Computed values

PET-MAD-S 1.6 (machine-learned potential) gives CdZnS2 in P3m1, No. 156 (biaxially strained by +1.5% in the (0001) plane) an average volume per atom of 22.8 Å3/atom.

PET-OMat-S (machine-learned potential) predicts that CdZn3Te4 in Pm, No. 6 has an average volume per atom of 31.2 Å3/atom.

DFT-r2SCAN gives LaPd3B in Pm-3m, No. 221 (at 16 gigapascals) an average volume per atom of 15.4 Å3/atom. Experiment gives LaPd3B (Pm-3m) at ambient pressure a volume of 15.13 Å³/atom (diffraction).

DFT-PBEsol gives Ti2PdZn in P4/mmm, No. 123 an average volume per atom of 15.1 Å3/atom.

PET-OMat-S (machine-learned potential) predicts that Ta2WOs in Fm-3m, No. 225 has an average volume per atom of 16.6 Å3/atom.

PET-OMAD-S (machine-learned potential) predicts that MgNb3 in Pm-3n, No. 223 has an average volume per atom of 17.7 Å3/atom.

DFT-PBE predicts that InGa2AlO6 in Cm, No. 8 has an average volume per atom of 11.6 Å3/atom.

DFT-PBEsol gives tetragonal PbTiO3 in P4mm an average volume per atom of 12.6 Å3/atom. Measurements on it find a volume of 12.63 Å³/atom (diffraction).

DFT-PBE predicts that HfNb2N3 in P2/m, No. 10 (at 5 gigapascals) has an average volume per atom of 10.9 Å3/atom.

DFT-PBEsol gives GaAlNP in P3m1 an average volume per atom of 15.0 Å3/atom.

MACE-MPA-0 (machine-learned potential) predicts that In2GaAlS6 in R3, No. 146 has an average volume per atom of 20.3 Å3/atom.

DFT-PBEsol gives Sb3GaAs4 in P3m1, No. 156 (at 3 gigapascals) an average volume per atom of 26.6 Å3/atom.